Calculated properties

| compound | space group | case | method | average volume per atom [Å^3/atom] | expt. |
|---|---|---|---|---|---|
| Cd3HgS4 | Pm-3m | - | MS-PBEl | 20.9 | - |
| calcite-type MgCO₃ | - | - | PBEsol | 9.3 | volume = 9.31 Å³/atom (diffraction) |
| A15 Mo₃Si | #223 | - | MACE-MPA-0 (machine-learned potential) | 14.9 | volume = 14.61 Å³/atom (diffraction) |
| S1 Se7 Ti1 Zr3 | #156 | +1.2% (0001) biaxial strain | r²SCAN+D3(BJ) | 24.7 | - |
| Sc2SiS | R-3m | - | SevenNet-l3i5 (machine-learned potential) | 18.9 | - |
| SrSnO3 | Imma | -2% biaxial strain in the (100) plane | r²SCAN | 13.0 | unstrained SrSnO3 (Pnma): volume = 13.13 Å³/atom (diffraction) |
| Hf1 Mg2 N4 Ti1 | #2 | P2/m site ordering | r²SCAN | 10.5 | - |
| Bi1 Ti1 Zr6 | #148 | - | r²SCAN+D3(BJ)-ATM | 22.3 | - |
| Fe1 In4 | #229 | - | r²SCAN | 23.6 | - |
| La3AsS3 | P21/m | -0.8% uniaxial strain along [001] | PBEsol | 27.9 | - |
| Hg2 P4 Si1 Sn1 | #5 | - | rVV10 | 24.3 | - |
| Pd2 Si1 | #194 | - | r²SCAN | 14.2 | Pd2 Si1 (P-62m): volume = 13.94 Å³/atom (diffraction) |
| In7GaSe4S4 | P3m1 | - | PET-OMat-S+D3(BJ) (machine-learned potential) | 27.2 | - |
| Al1 Ga3 P4 | #8 | - | LDA | 19.8 | - |
| Cd2 Hf1 O6 Ti1 | #146 | uniaxial strain ∥ [0001]: +3% | r²SCAN | 12.7 | - |
| normal spinel Mg₂SnO₄ | - | - | r²SCAN | 11.2 | - |
| Ca3 La1 Se4 | #65 | uniaxial strain ∥ [010]: -2.25% | PBEsol | 25.3 | - |
| Fe4 Ga1 Ir2 Ru2 Ti4 Zn3 | #42 | under 2 GPa pressure | PBEsol | 12.9 | - |
| L10 AuCu | - | uniaxial strain ∥ [110]: +0.8% | PBEsol | 14.2 | unstrained AuCu (P4/mmm): volume = 14.39 Å³/atom (diffraction) |
| Mo1 Ni7 | #225 | - | PBEsol | 11.0 | - |
| As1 Mn1 Mo1 | #216 | - | r²SCAN+rVV10 | 14.6 | - |
| Bi2 Mg1 Te4 | #166 | - | PET-MAD-S 1.6+D3(BJ) (machine-learned potential) | 32.2 | - |
| alpha′-CoFe | - | uniaxial strain ∥ [001]: -0.8% | rVV10 | 11.6 | unstrained CoFe (Pm-3m): volume = 11.66 Å³/atom (diffraction) |
| C4 Nb1 W2 Zr1 | #12 | - | vdW-DF2 | 11.9 | - |